Calculated properties

| Compound | Space group | experimental value | Method | Result |
|---|---|---|---|---|
| ZrTi3Si8 | Amm2 | - | MS2 | density of states within about 0.4 eV of the Fermi level 0.267 states/eV per atom |
| spinel HgCr2S4 | - | ordered moment = 2.7 μB (for Cr, 1.5 K, neutron powder diffraction) | PBE | density of states within about 0.4 eV of the Fermi level 0.069 states/eV per atom; spin polarisation near the Fermi level 37.27 %; largest spin moment on one atom 2.870 μB |